Relaxed structures from a DFT study of Hf on Mg's site in MgO (Fm-3m)

They can include metastable forms, forms that only their symmetry keeps from distorting, and reference structures, such as a clean host or a free molecule. Many lattices were held, and may come from another functional.

A supercell with the defect (1 Hf, 31 Mg and 32 O atoms, charge +1, net moment 1 μB), relaxed in r2SCAN:
64
Lattice="0 8.3859 0 -8.3859 0 0 0 0 8.3859" pbc="T T T"
O -6.303 0 0
Mg -4.192 0 0
O -2.082 0 0
Hf 0.001 0 0
O -4.193 2.086 0
Mg -6.253 2.152 0
Mg -2.132 2.152 0
O 0 2.166 0
O -6.28 4.193 0
Mg -4.193 4.193 0
O -2.106 4.193 0
Mg 0 4.193 0
Mg -6.254 6.234 0
Mg -2.132 6.235 0
O 0 6.22 0
O -4.193 6.301 0
O -4.193 0 2.086
O -6.291 2.088 2.088
Mg -4.193 2.105 2.105
O -2.094 2.088 2.088
Mg 0 2.125 2.125
Mg -6.287 4.193 2.107
O -4.193 4.193 2.093
Mg -2.098 4.193 2.107
O 0 4.193 2.103
O -6.291 6.298 2.088
Mg -4.193 6.282 2.104
O -2.094 6.298 2.088
Mg 0 6.261 2.125
Mg -6.253 0 2.152
Mg -2.131 0 2.152
O 0 0 2.166
O -6.28 0 4.193
Mg -4.193 0 4.193
O -2.106 0 4.193
Mg 0 0 4.193
Mg -6.287 2.107 4.193
O -4.193 2.094 4.193
Mg -2.098 2.107 4.193
O 0 2.104 4.193
O -6.286 4.193 4.193
Mg -4.193 4.193 4.193
O -2.099 4.193 4.193
Mg 0 4.193 4.193
Mg -6.287 6.28 4.193
O -4.193 6.293 4.193
Mg -2.098 6.28 4.193
O 0 6.283 4.193
Mg -6.253 0.001 6.234
Mg -2.131 0.001 6.234
O 0 0.001 6.22
O -4.193 0 6.3
O -6.291 2.088 6.298
Mg -4.193 2.105 6.281
O -2.094 2.088 6.298
Mg 0 2.125 6.261
Mg -6.287 4.193 6.279
O -4.193 4.193 6.293
Mg -2.098 4.193 6.279
O 0 4.193 6.283
O -6.291 6.298 6.298
Mg -4.193 6.282 6.281
O -2.094 6.298 6.298
Mg 0 6.262 6.261

A supercell with the defect (1 Hf, 107 Mg and 108 O atoms, charge +1, net moment 1 μB), relaxed in r2SCAN:
216
Lattice="0 12.5789 0 -12.5789 0 0 0 0 12.5789" pbc="T T T"
O -10.498 0 0
Mg -8.361 0 0
O -6.289 0 0
Mg -4.218 0 0
O -2.08 0 0
Hf 0 0 0
O -8.389 2.093 0
Mg -6.289 2.102 0
O -4.189 2.092 0
Mg -10.445 2.162 0
Mg -2.133 2.162 0
O 0 2.173 0.001
O -10.477 4.206 0
Mg -8.375 4.205 0
O -6.289 4.191 0
Mg -4.204 4.205 0
O -2.101 4.205 0
Mg 0 4.229 0
Mg -10.474 6.29 0
O -8.381 6.29 0
Mg -6.289 6.29 0
O -4.197 6.289 0
Mg -2.105 6.289 0
O 0 6.289 0
O -10.478 8.374 0
Mg -8.375 8.374 0
O -6.289 8.388 0
Mg -4.204 8.374 0
O -2.101 8.374 0
Mg 0 8.35 0
Mg -10.445 10.417 0
Mg -2.133 10.417 0
O 0 10.406 -0.001
O -8.389 10.487 0
Mg -6.289 10.477 0
O -4.189 10.487 0
O -8.389 0 2.092
Mg -6.289 0 2.102
O -4.189 0 2.092
O -10.487 2.09 2.09
Mg -8.378 2.103 2.103
O -6.289 2.095 2.095
Mg -4.2 2.103 2.103
O -2.091 2.09 2.09
Mg 0 2.13 2.13
Mg -10.479 4.205 2.106
O -8.386 4.191 2.095
Mg -6.289 4.196 2.1
O -4.192 4.191 2.095
Mg -2.1 4.205 2.106
O 0 4.202 2.103
O -10.481 6.29 2.098
Mg -8.382 6.29 2.1
O -6.289 6.29 2.096
Mg -4.196 6.29 2.1
O -2.098 6.29 2.098
Mg 0 6.29 2.106
Mg -10.479 8.374 2.105
O -8.386 8.388 2.095
Mg -6.289 8.383 2.1
O -4.192 8.388 2.095
Mg -2.1 8.374 2.105
O 0 8.378 2.102
Mg 0 10.45 2.129
O -10.488 10.489 2.09
Mg -8.379 10.476 2.103
O -6.289 10.485 2.094
Mg -4.2 10.476 2.103
O -2.091 10.489 2.09
Mg -10.445 0 2.161
Mg -2.133 0 2.162
O 0 0.001 2.173
O -10.478 0 4.205
Mg -8.375 0 4.205
O -6.289 0 4.191
Mg -4.204 0 4.205
O -2.101 0 4.205
Mg 0 0 4.229
Mg -10.479 2.106 4.205
O -8.386 2.095 4.191
Mg -6.289 2.1 4.196
O -4.192 2.095 4.191
Mg -2.1 2.106 4.205
O 0 2.103 4.202
O -10.481 4.193 4.193
Mg -8.383 4.196 4.196
O -6.289 4.192 4.192
Mg -4.196 4.196 4.196
O -2.098 4.193 4.193
Mg 0 4.203 4.203
Mg -10.479 6.29 4.197
O -8.385 6.29 4.193
Mg -6.289 6.29 4.195
O -4.194 6.29 4.193
Mg -2.1 6.29 4.197
O 0 6.29 4.197
O -10.481 8.386 4.193
Mg -8.383 8.383 4.196
O -6.289 8.387 4.192
Mg -4.196 8.383 4.196
O -2.098 8.386 4.193
Mg 0 8.377 4.202
Mg -10.479 10.474 4.205
O -8.386 10.484 4.191
Mg -6.289 10.479 4.196
O -4.192 10.484 4.191
Mg -2.1 10.474 4.205
O 0 10.477 4.201
Mg -10.474 0 6.289
O -8.381 0 6.289
Mg -6.289 0 6.289
O -4.197 0 6.289
Mg -2.105 0 6.289
O 0 0 6.289
O -10.48 2.098 6.29
Mg -8.382 2.1 6.29
O -6.289 2.096 6.29
Mg -4.196 2.1 6.29
O -2.098 2.098 6.29
Mg 0 2.106 6.29
Mg -10.479 4.198 6.29
O -8.385 4.193 6.29
Mg -6.289 4.195 6.29
O -4.194 4.193 6.29
Mg -2.1 4.197 6.29
O 0 4.197 6.29
O -10.48 6.29 6.289
Mg -8.383 6.29 6.289
O -6.289 6.29 6.289
Mg -4.196 6.289 6.289
O -2.098 6.289 6.289
Mg 0 6.29 6.289
Mg -10.479 8.382 6.289
O -8.385 8.386 6.289
Mg -6.289 8.384 6.289
O -4.194 8.386 6.289
Mg -2.1 8.381 6.289
O 0 8.382 6.289
O -10.481 10.481 6.289
Mg -8.383 10.479 6.289
O -6.289 10.483 6.289
Mg -4.196 10.479 6.289
O -2.098 10.481 6.289
Mg 0 10.473 6.289
Mg 0 0 8.35
O -10.478 0 8.373
Mg -8.375 0 8.374
O -6.289 0 8.388
Mg -4.204 0 8.374
O -2.101 0 8.373
Mg -10.479 2.105 8.374
O -8.386 2.095 8.388
Mg -6.289 2.1 8.383
O -4.192 2.095 8.388
Mg -2.1 2.105 8.374
O 0 2.102 8.378
O -10.481 4.193 8.386
Mg -8.383 4.196 8.383
O -6.289 4.192 8.387
Mg -4.196 4.196 8.383
O -2.098 4.193 8.386
Mg 0 4.202 8.377
Mg -10.479 6.289 8.382
O -8.385 6.289 8.386
Mg -6.289 6.289 8.384
O -4.194 6.289 8.386
Mg -2.1 6.289 8.381
O 0 6.289 8.382
O -10.481 8.386 8.386
Mg -8.383 8.383 8.383
O -6.289 8.387 8.387
Mg -4.196 8.383 8.383
O -2.098 8.386 8.386
Mg 0 8.376 8.376
Mg -10.479 10.473 8.374
O -8.386 10.484 8.388
Mg -6.289 10.479 8.383
O -4.193 10.484 8.387
Mg -2.1 10.473 8.374
O 0 10.476 8.377
Mg -10.445 0 10.417
Mg -2.133 0 10.417
O 0 -0.001 10.406
Mg 0 2.129 10.45
Mg 0 10.449 10.449
O -8.389 0 10.486
Mg -6.289 0 10.477
O -4.189 0 10.486
O -10.488 2.09 10.489
Mg -8.378 2.103 10.476
O -6.289 2.094 10.484
Mg -4.2 2.103 10.476
O -2.091 2.09 10.489
Mg -10.479 4.205 10.474
O -8.386 4.191 10.484
Mg -6.289 4.196 10.479
O -4.192 4.191 10.484
Mg -2.1 4.205 10.474
O 0 4.201 10.477
O -10.481 6.289 10.481
Mg -8.382 6.289 10.479
O -6.289 6.289 10.483
Mg -4.196 6.289 10.479
O -2.098 6.289 10.481
Mg 0 6.289 10.473
Mg -10.479 8.374 10.473
O -8.386 8.388 10.484
Mg -6.289 8.383 10.479
O -4.192 8.388 10.484
Mg -2.1 8.374 10.473
O 0 8.377 10.476
O -10.487 10.489 10.489
Mg -8.379 10.476 10.476
O -6.289 10.484 10.484
Mg -4.2 10.476 10.476
O -2.091 10.489 10.489

A supercell with the defect (1 Hf, 31 Mg and 32 O atoms, charge +1, net moment 1 μB), relaxed in HSE06 with r2SCAN's correction to the forces for the k-mesh:
64
Lattice="0 8.3936 0 -8.3936 0 0 0 0 8.3936" pbc="T T T"
O -6.313 0 0
Mg -4.196 0 0
O -2.08 0 0
Hf 0 0 0
O -4.196 2.088 0
Mg -6.258 2.155 0
Mg -2.135 2.154 0
O -6.285 4.197 0
Mg -4.196 4.197 0
O -2.107 4.197 0
Mg 0 4.197 0
Mg -6.258 6.24 0
Mg -2.135 6.24 0
O 0 6.231 0.001
O -4.196 6.306 0
O -4.196 0 2.087
O -6.297 2.091 2.09
Mg -4.196 2.107 2.106
O -2.096 2.091 2.09
Mg 0 2.127 2.127
Mg -6.293 4.197 2.109
O -4.196 4.197 2.095
Mg -2.1 4.197 2.109
O 0 4.197 2.105
O -6.297 6.303 2.091
Mg -4.196 6.287 2.107
O -2.096 6.303 2.091
Mg 0 6.267 2.127
Mg -6.258 0 2.154
Mg -2.135 0 2.154
O 0 -0.001 2.163
O -6.285 0 4.197
Mg -4.196 0 4.197
O -2.107 0 4.197
Mg 0 0 4.197
Mg -6.293 2.109 4.197
O -4.196 2.095 4.197
Mg -2.1 2.109 4.197
O 0 2.105 4.196
O -6.292 4.197 4.197
Mg -4.197 4.197 4.197
O -2.101 4.197 4.197
Mg 0 4.197 4.197
Mg -6.293 6.285 4.197
O -4.196 6.299 4.197
Mg -2.1 6.285 4.197
O 0 6.289 4.197
Mg -6.258 0 6.239
Mg -2.135 0.001 6.24
O 0 0.002 6.23
O -4.196 0 6.306
O -6.297 2.091 6.303
Mg -4.196 2.107 6.287
O -2.096 2.091 6.303
Mg 0 2.128 6.266
Mg -6.293 4.197 6.285
O -4.196 4.197 6.299
Mg -2.1 4.197 6.285
O 0 4.197 6.289
O -6.297 6.304 6.303
Mg -4.196 6.287 6.287
O -2.096 6.304 6.303
Mg 0 6.267 6.267
O 0 2.164 8.392

A supercell with the defect (1 Hf, 31 Mg and 32 O atoms, charge +1, net moment 1 μB), relaxed in PBEsol with r2SCAN's correction to the forces for the k-mesh:
64
Lattice="0 8.4158 0 -8.4158 0 0 0 0 8.4158" pbc="T T T"
O -6.334 0 0
Mg -4.208 0 0
O -2.082 0 0
Hf 0 0 0
O -4.208 2.091 0
Mg -6.277 2.158 0
Mg -2.139 2.158 0
O 0 2.165 0
O -6.304 4.208 0
Mg -4.208 4.208 0
O -2.112 4.208 0
Mg 0 4.208 0
Mg -6.277 6.258 0
O -4.208 6.324 0
Mg -2.139 6.258 0
O 0 6.251 0
O -4.208 0 2.091
O -6.314 2.095 2.095
Mg -4.208 2.112 2.112
O -2.102 2.095 2.095
Mg 0 2.13 2.13
Mg -6.31 4.208 2.114
O -4.208 4.208 2.1
Mg -2.105 4.208 2.114
O 0 4.208 2.109
O -6.314 6.32 2.095
Mg -4.208 6.304 2.112
O -2.102 6.32 2.095
Mg 0 6.285 2.13
Mg -6.277 0 2.158
Mg -2.139 0 2.158
O 0 0 2.165
O -6.304 0 4.208
Mg -4.208 0 4.208
O -2.112 0 4.208
Mg 0 0 4.208
Mg -6.31 2.114 4.208
O -4.208 2.1 4.208
Mg -2.105 2.114 4.208
O 0 2.109 4.208
O -6.309 4.208 4.208
Mg -4.208 4.208 4.208
O -2.107 4.208 4.208
Mg 0 4.208 4.208
Mg -6.31 6.302 4.208
O -4.208 6.316 4.208
Mg -2.105 6.302 4.208
O 0 6.307 4.208
Mg -6.277 0 6.258
O -4.208 0 6.324
Mg -2.139 0 6.258
O 0 0 6.251
O -6.314 2.095 6.32
Mg -4.208 2.112 6.304
O -2.102 2.095 6.32
Mg 0 2.13 6.285
Mg -6.31 4.208 6.302
O -4.208 4.208 6.316
Mg -2.105 4.208 6.302
O 0 4.208 6.307
O -6.314 6.32 6.32
Mg -4.208 6.304 6.304
O -2.102 6.32 6.32
Mg 0 6.285 6.285
